crystal & space group & system & functional & remark & result & experimental value \\
\hline
ordered Ge$_{0.9}$Sn$_{0.1}$ & I$\bar{4}$ & - & HSE06 & - & computed E$_{gap}$ 0.6 eV & Ge0.9Sn0.1 (alloy, Fd-3m): smallest direct gap = 0.53 eV (film, 59 nm, 82 K, photovoltage spectroscopy) \\
AuInSTe & R3m & - & optB88-vdW & - & volume 30 Å^3/atom & - \\
CdSnSeTe & - & isolated sheet & PBEsol & doubtful: the smearing may have much effect on the result; without LO-TO splitting & maximum zone-center phonon frequency (no LO-TO splitting) 176 cm-1 & - \\
RbCaSbI$_6$ & P312 & - & AK13 & doubtful & electron effective mass 4.16 m_e & - \\
Fe$_2$ZrSn$_2$ & I4/mmm & - & PBEsol & - & total magnetic moment per atom 1.0 μ_B/atom & - \\
Ga$_4$Al$_3$N$_3$As$_4$ & Imm2 & (010)-plane biaxial strain: +3% & r2SCAN & - & maximum first-shell Ga–neighbour separation r$_{max}$ 2.414 Å; (010) out-of-plane strain -1.691 % & - \\
C$_8$H$_{10}$ & Pbca & -4.5% biaxial strain parallel to (100), zero out-of-plane strain & PET-OMat-S+D3(BJ) (machine-learned potential) & without LO-TO splitting & maximum zone-center phonon frequency (no LO-TO splitting) 3361 cm-1 & - \\
SnW$_2$O$_8$ & P$\bar{3}$m1 & - & r2SCAN+D3(BJ) & - & formation energy per atom -2.1 eV per atom & - \\